Crystal & Space group & System & experiment & Method & Volume [Å^3/atom] \\
\hline
AlTaO4 & Cmc21 & -1.5% biaxial strain in the (001) plane & unstrained AlTaO4 (C2/m): volume = 11.73 Å³/atom (diffraction) & PBEsol & 11.7 \\